Computed values

mBJ gives CdZn3S4 [P3m1] a theoretical E_g of 2.9 eV. When Cd0.25Zn0.75S (alloy, P63mc) is measured, the band gap is 3.2 eV (film, optical absorption). LDA gives Ge₂Sc₂Te₅ [P3m1] a density of electronic states g(E) within roughly 0.4 eV on either side of the Fermi level of 0.229 states/eV per atom. PET-OMat-S (machine-learned potential) predicts that GaP has a mean atomic volume of 21 Å³ per atom. In the lab, it shows a volume of 20.24 Å³/atom (diffraction). RPBE predicts that TiSi3O8 [C2] has a theoretical E_g of 4.4 eV. SevenNet-l3i5 (machine-learned potential) predicts that NaH₂Sb₃O₉ [P1̄] (remark: without LO-TO splitting) has a top zone-centre optical mode of 3077 cm-1. PBE gives NaLaTi₂O₆ [Pmm2] (remark: doubtful) an electron effective mass of 0.61 m0. PBE gives cubic perovskite SrSnO₃ (-2% uniaxial strain along [001]) a frequency of the lowest Γ-point optical mode (negative values denote imaginary frequencies) of 51.33 cm-1, an average high-frequency dielectric constant of 4.347 and an orientationally averaged refractive index in the long-wavelength limit of 2.085. PBE gives CdTe (+2.4% uniaxial strain along [110]) a mean atomic volume of 36 Å³ per atom. In the lab, unstrained CdTe (F-43m) shows a volume of 34.01 Å³/atom (diffraction). LDA predicts that 4H-SiC [P63mc] (-1% biaxial strain in the (0001) plane) has a strain-induced change in total energy of 4.001 meV atom⁻¹ and an average in-plane normal stress (+ tensile, − compressive) of -6.457 GPa. PET-OMat-S (machine-learned potential) predicts that SnSi₂Ge₃ [I4̄m2] (-1.5% biaxial strain in the (001) plane) has a strain-induced change in total energy of 3.639 meV atom⁻¹ and an average in-plane normal stress (+ tensile, − compressive) of -1.634 GPa. MACE-MPA-0+D3(BJ) (machine-learned potential) predicts that delafossite CuInO₂ [R3̄m] has a bulk modulus K of 114 GPa. PBE gives monoclinic LiYO₂ (+2.4% biaxial strain in the (001) plane) a mean atomic volume of 14 Å³ per atom. When unstrained LiYO2 (P21/c) is measured, the volume is 12.87 Å³/atom (diffraction). r²SCAN gives ordered Sn₀.₂₅Ge₀.₃₇₅Si₀.₃₇₅ [Cm] (+1.6% uniaxial strain along [001]) a first-shell Sn bond distance (max.) of 2.724 Å. PBEsol predicts that CoMnV₂O₇ [C2] (-1.5% uniaxial strain along [010]) has a mean atomic volume of 12 Å³ per atom. PBEsol predicts that ordered In₀.₅Ga₀.₅As₀.₅Sb₀.₅ [Pmm2] (-1.5% biaxial strain in the (001) plane) has a strain-induced change in total energy of 3.515 meV atom⁻¹ and an average in-plane normal stress (+ tensile, − compressive) of -1.234 GPa. PBE gives ordered GeZr₀.₅Ti₀.₅O₃ [P4/mmm] (remark: doubtful) a directional harmonic mean hole mass ⟨1/m_h*⟩⁻¹ of 1.636 m0. MACE-MPA-0 (machine-learned potential) predicts that TiRuO₄ [P4̄2₁m] (+1% biaxial strain in the (100) plane, other dimensions held) has a strain-induced change in total energy of 2.931 meV atom⁻¹ and an average in-plane normal stress (+ tensile, − compressive) of 4.199 GPa. PET-OMat-S (machine-learned potential) predicts that Ru₃Ni [P6̄m2] (+3% biaxial strain in the (0001) plane) has a frequency of the lowest Γ-point optical mode (negative values denote imaginary frequencies) of 130.0 cm-1. PBEsol+U predicts that ordered Ba₀.₅Sr₀.₅TiO₃ [R3m] has a theoretical E_g of 2.4 eV. Experimentally, Ba0.5Sr0.5TiO3 (alloy, Pm-3m) has an optical gap of 3.2 eV (film, spin-coated at 8000 rpm on Si, annealed at 850 C, Tauc plot from reflectance). LDA gives CoNi₂Cu [I4̄m2] a net magnetization of 0.7 μB per atom. GFN1-xTB (tight binding) predicts that AlB₇N₈ [Cmm2] (-3% uniaxial strain along [001]) (remark: doubtful: it relaxed to a cell whose proportions differ from the given one's by over 8%) has a mean atomic volume of 10 Å³ per atom. PET-MAD-S 1.6+D3(BJ) (machine-learned potential) predicts that ordered InP₀.₈As₀.₂ [I4̄m2] has a mean atomic volume of 26 Å³ per atom. PET-OMat-S (machine-learned potential) gives MnNiS₂ [Fd3̄m] an E_form of -0.4 eV per atom. PBEsol gives ordered Sn₀.₂₅Ge₀.₅Si₀.₂₅O₂ [P2/m] (+1% biaxial strain in the (001) plane, other dimensions held) (remark: without LO-TO splitting) a top zone-centre optical mode of 821 cm-1.